Simulation summary

MgCdSe2 [R3m], on the lattice of MgZnSe2
functional: GGA-PBEsol
remark: without LO-TO splitting
ω_max(Γ): 328 cm⁻¹

B2 cobalt monoaluminide [Pm3̄m], at 9 GPa
functional: AM05
DOS near EF (about ±0.2 eV): 0.368 states/eV per atom
⟨vF⟩: 3.124 10⁵ m/s

elpasolite caesium silver bismuth chloride, at 1 GPa
functional: GGA-PBEsol
V/N: 29.5 Å³/atom
experiment: Cs2AgBiCl6 (Fm-3m) at ambient pressure: volume = 31.43 Å³/atom (293 K, diffraction)

calcite-type magnesium carbonate
functional: GGA-PBEsol
density: 3.016 g/cc
mean NN distance: 1.454 Å
lattice parameter along the a axis: 4.648 Å
lattice parameter c: 14.88 Å
mean bond length between the Mg site and its 6 nearest neighbours: 2.098 Å
experiment: density = 3.037 g/cm³ (magnesite, given as specific gravity), a = 4.633, c = 15.016 Å (magnesite, synthetic)